1. Co2 K1 Te2 [Cmcm, no. 63], (11$\bar{2}$)-oriented surface: r²SCAN surface energy 0.2 J/m^2
2. Cu2 Ge2 Te3 [P3$_{2}$, no. 145]: r2SCAN+rVV10 density 6.01 g/cm3, energy relative to competing phases 24 meV atom⁻¹, crystal binding energy relative to isolated atoms 3.49 eV atom⁻¹, N(E$_{F}$) 0.07 per eV per atom
3. Ca1 Fe1 Mg1 Te3 [P2$_{1}$/m, no. 11]: r²SCAN (remark: the magnetic order is undecided) magnetic moment per atom 0.5 μB/atom
4. Mg1 Ni4 O8 [R$\bar{3}$m, no. 166]: r2SCAN+U (remark: not an altermagnet) transport spin polarization for the optimal current direction 0.00 %, maximum altermagnetic splitting ΔE$_{max}$ 0.00 eV, mean altermagnetic band splitting 0.000 eV
5. Gd1 O4 Zr1 [C2/m, no. 12]: r2SCAN+rVV10 mean atomic volume 13 Å³/atom
6. Si5 Sn1 [I$\bar{4}$m2, no. 119]: r²SCAN mean atomic volume 21 Å³/atom
7. Mg1 Pb1 Rb6 S12 Sc4 [P$\bar{1}$, no. 2]: HSE mean atomic volume 25 Å³/atom
8. Al2 N4 Sn3 [Pm, no. 6]: r2SCAN+rVV10 magnetic moment per atom 0.0 μB/atom
9. F2 H1 Na1 [R$\bar{3}$m, no. 166]: G0W0@HSE06 smallest direct quasiparticle gap from G0W0 on top of HSE06 13.15 eV, difference between the lowest direct and fundamental band gaps (E$_{dir}$ − E$_{g}$) from G₀W₀ on top of HSE06 0.03 eV
10. O6 Te1 Zn3 [R3, no. 146]: r²SCAN elastic shear modulus 53 GPa, Young's modulus 143 GPa
11. Cu4Si3 [Amm2]: r²SCAN density 5.80 g/cm3, energy relative to competing phases 59 meV atom⁻¹, crystal binding energy relative to isolated atoms 4.22 eV atom⁻¹, N(E$_{F}$) 0.19 per eV per atom
12. MgMnSiO4 [Pnma], (100) surface: r2SCAN+U+rVV10 surface energy 1.1 J/m^2
13. Ba1 Hg1 Rb1 Sb1 [P4/nmm, no. 129]: r²SCAN K$_{0}$ 18 GPa
14. B5 Fe3 Mn1 [Cmcm, no. 63]: r²SCAN K$_{0}$ 234 GPa
15. PbHgO3 [R-3c]: r²SCAN elastic shear modulus 50 GPa, Young's modulus 134 GPa
16. P4 Sc1 Y3 [R$\bar{3}$m, no. 166]: r²SCAN magnetic moment per atom 0.0 μB/atom
17. P1 Pd4 [Pm, no. 6], (011)-oriented surface: r²SCAN surface energy 1.3 J/m^2
18. Se5 Sr2 Y2 [C2/m, no. 12]: r²SCAN magnetic moment per atom 0.0 μB/atom
19. Zr2Nb6Fe11 [P-6m2], double counting: fixed, bands: pbesol, kelvin: 600: PBEsol+DMFT at 600 K with a fixed double counting, paramagnetic DMFT spectral gap in the paramagnetic state 0.0 eV, effective mass enhancement from dynamical mean-field theory 2.08, Sommerfeld parameter γ per f.u. in dynamical mean-field theory (DMFT) 207.5 mJ/(mol K²), maximum single-axis long-lived local moment of the paramagnetic phase from DMFT 1.02 μB, largest instantaneous local magnetic moment along one axis from DMFT 2.07 μB
20. FeAlRh2O6 [P-6m2]: r2SCAN+U density 6.24 g/cm3
21. Hf1 O4 W1 [P2$_{1}$, no. 4]: r2SCAN+U (remark: the magnetic order is undecided) largest local moment 0.98 μB, magnetization 0.32 T, magnetic energy difference ΔE = E$_{other}$ − E$_{FM}$ (lowest-energy other order) 0.0 meV per magnetic atom
22. H4 Ir1 O4 Th3 [Amm2, no. 38]: r2SCAN+rVV10 ΔE$_{f}$ -2.4 eV atom⁻¹
23. Hg1 Li1 Na1 O2 [Cccm, no. 66]: r²SCAN K$_{0}$ 43 GPa
24. MnAl2Sn [P42/mnm]: r²SCAN ΔE$_{f}$ 0.1 eV atom⁻¹
25. CrSiTe3 [R-3]: HSE calculated smallest direct gap 1.28 eV [experiment: smallest direct gap 1.2 eV]
26. Au1 O1 Sc1 [P4/nmm, no. 129]: r²SCAN density 9.36 g/cm3, energy relative to competing phases 136 meV atom⁻¹, crystal binding energy relative to isolated atoms 5.74 eV atom⁻¹, N(E$_{F}$) 0.05 per eV per atom
27. B6 O18 Sn1 Sr7 [R$\bar{3}$, no. 148]: r²SCAN elastic shear modulus 40 GPa, Young's modulus 100 GPa
28. Bi1 In1 S2 [P2$_{1}$/m, no. 11]: r2SCAN+rVV10 density 6.24 g/cm3, energy relative to competing phases 26 meV atom⁻¹, crystal binding energy relative to isolated atoms 3.37 eV atom⁻¹, N(E$_{F}$) 0.13 per eV per atom
29. Ca3 Ni5 [P6$_{3}$/mmc, no. 194]: r²SCAN magnetic moment per atom 0.1 μB/atom
30. Si3 Ti2 Y2 [Pnma, no. 62]: r²SCAN density 4.43 g/cm3, energy relative to competing phases 29 meV atom⁻¹, crystal binding energy relative to isolated atoms 5.33 eV atom⁻¹, N(E$_{F}$) 0.59 per eV per atom
31. Cs10 Ga9 H4 Mn1 O24 [P1, no. 1]: r2SCAN+rVV10 mean atomic volume 17 Å³/atom
32. B1 Ir3 [R$\bar{3}$c, no. 167]: r²SCAN mean atomic volume 13 Å³/atom